DFT (PBE) predicts that Cd₄PTe₂Br in Pmm2 (remark: doubtful: the gap is so narrow that the bands may be inverted) has an electron band mass of 0.07 m₀.
PBE+D3(BJ) gives lead metagermanate in Cmcm a lattice parameter a of 2.996 Å, a b lattice parameter of 11.04 Å, a c-axis lattice parameter of 7.501 Å, a calculated density of 8.775 g/cc and an average nearest-neighbour interatomic distance of 2.055 Å. Experimentally, PbGeO3 (phase not stated) has a density of 6.54 g/cm³ (single crystal).
DFT (PBEsol) gives tantalum pentoxide in Pmm2 a mean atomic volume of 12.4 Å³ per atom. As measured, Ta2O5 (Pmmm) has a volume of 12.73 Å³/atom (diffraction).
hybrid DFT (HSE06) gives In₆Se₇ in P2₁/m (remark: doubtful: the step to a band edge, which was taken from another method's bands, may not hold here) a calculated minimum direct band gap of 0.554 eV. Experiment gives it a smallest direct gap of 0.77 eV (300 K, microthermoreflectance).
SevenNet-l3i5 (machine-learned potential) gives In₂Ga₂As₃Sb in R3m (under uniaxial strain of -1.5% in the [0001] direction) a strain energy Es of 1.366 meV/atom and a longitudinal stress in uniaxial tension (+) or compression (−) of -1.010 GPa.
DFT (PBE) gives wurtzite ZnO in P63mc (remark: without LO-TO splitting) an ω_max(Γ) of 511 cm-1. Experimentally, it has a highest zone-centre phonon of 551.7 cm⁻¹ (single crystal, 10 K, inelastic neutron scattering).
TPSS gives VHf2NbC4 in Pmmm (-3% biaxial strain in the (001) plane, other dimensions held) a D(E) averaged from about 0.2 eV below to about 0.2 eV above EF of 0.355 states/eV per atom.
r2SCAN+D3(BJ) predicts that Cd₆Se₅Te in R3 (under uniaxial strain of +3% in the [0001] direction) has a direction-averaged hole mass mh (harmonic mean) of 0.261 m₀.
DFT (PBEsol) gives Ta₃Ge₅ in P4/mmm an E_form of 0.17 eV atom⁻¹.
DFT (PBEsol) predicts that AgCu5Sn2 in Pm (+2% biaxial strain in the (010) plane) has a D(E) averaged from about 0.2 eV below to about 0.2 eV above EF of 0.282 states/eV per atom, a strain energy Es of 4.152 meV/atom and a mean in-plane stress σ∥ (positive = tensile) of 2.417 GPa.
PBE+D3(BJ) predicts that VCl₂Br₂ in Cm (under 3 GPa) has a net magnetic moment μ of 0.20 Bohr magnetons per atom.
Stillinger-Weber (force field) predicts that zinc-blende ZnS in F4̄3m (under uniaxial strain of +1% in the [111] direction) (remark: without LO-TO splitting) has an ω_max(Γ) of 474 cm-1. Measurements on unstrained ZnS (F-43m) find a highest zone-centre phonon of 278 cm⁻¹ (at 16 K, by Raman scattering).
DFT-LDA gives a two-dimensional crystal of SnPbSSe (biaxially strained in plane by +1.5%) a direction-averaged hole mass mh (harmonic mean) of 0.229 m₀, a strain energy Es of 4.237 meV/atom and an average in-plane stress (tensile positive) of 0.974 N/m.
DFT (PBEsol) predicts that Al2NP in R3m (+1.2% biaxial strain in the (0001) plane) has an ε⊥ (normal to the (0001) plane) of -0.648 %.
DFT (PBE) predicts that ZrCr₃N₄ in R3̄m has a calculated density of 6.433 g/cc, an average nearest-neighbour interatomic distance of 2.107 Å, a lattice parameter a of 3.068 Å, a c-axis lattice parameter of 28.80 Å and an average nearest-neighbor distance at the 6-coordinate Cr site of 2.109 Å.
PET-MAD-S 1.6 (machine-learned potential) gives WMo₃ in P2/m (biaxial ε∥ = -3%, (001) plane) a mean atomic volume of 15.3 Å³ per atom.
PBE+D3(BJ) gives TaMoS₄ in Pm a mean atomic volume of 17.8 Å³ per atom.
PET-OMat-S+D3(BJ) (machine-learned potential) gives 2H-silicon carbide in P6₃mc (biaxial ε∥ = -0.5%, (0001) plane) a strain energy Es of 1.006 meV/atom and a mean in-plane stress σ∥ (positive = tensile) of -3.175 GPa.
r2SCAN+rVV10 gives Sc₃YB₂N₆ in Cm (biaxial ε∥ = -3%, (100) plane) a calculated minimum direct band gap of 2.478 eV.
MACE-MPA-0+D3(BJ) (machine-learned potential) gives MgH₄ZnO₄ in P2/m (biaxial ε∥ = -1.2%, (100) plane) a mean atomic volume of 7.9 Å³ per atom.
SevenNet-0 (machine-learned potential) predicts that TaRuO4 in Pmn21 has a bulk modulus of 207 GPa.
DFT (PBE) gives LaTaO4 in Cmc21 (-1.2% biaxial strain in the (001) plane) a maximum first-shell bond length around tantalum of 2.125 Å and an ε⊥ (normal to the (001) plane) of 1.160 %.
EAM (force field) gives L12 AuCu3 in Pm-3m (+1.6% biaxial strain in the (001) plane) a strain energy Es of 2.904 meV/atom and a mean in-plane stress σ∥ (positive = tensile) of 2.111 GPa.
optB88-vdW gives wurtzite magnesium telluride an electron band mass of 0.17 m₀.
PBEsol+D3(BJ) gives α-cuprous aluminum tetrachloride a calculated minimum direct band gap of 2.751 eV. When it is measured, the optical gap is 4.3 eV (powder, diffuse reflectance edge).
DFT (PBEsol) predicts that MoSi2-type Au₂Al has an E_form of -0.35 eV atom⁻¹. Experimentally, Au2Al (γ) has a formation enthalpy of -104.7 kJ/mol, or -0.3617 eV/atom.
DFT-LDA predicts that orthorhombic tungsten diphosphide (under uniaxial strain of -1.2% in the [100] direction) has a mean atomic volume of 14.2 Å³ per atom. Experimentally, unstrained WP2 (Cmc21) has a volume of 14.64 Å³/atom (diffraction).
DFT (r2SCAN) gives Sn7Ge3Si6 in Pm (+3% biaxial strain in the (010) plane) a mean atomic volume of 27.8 Å³ per atom.
DFT (r2SCAN) predicts that aluminum chloride in Pm3̄m has a mean atomic volume of 25.1 Å³ per atom. In experiments on AlCl3 (C2/m), the volume is 22.09 Å³/atom (diffraction).
SevenNet-l3i5 (machine-learned potential) gives ZrSiN₂O in Cc a mean atomic volume of 15.7 Å³ per atom.
PET-OMat-S (machine-learned potential) gives Mg₂BiNbN₄ in I4̄m2 (remark: without LO-TO splitting) an ω_max(Γ) of 460 cm-1.
DFT (PBE) gives Ga₂AlAs₂Sb in I4̄m2 (biaxial ε∥ = +0.5%, (001) plane) (remark: without LO-TO splitting) an ω_max(Γ) of 342 cm-1.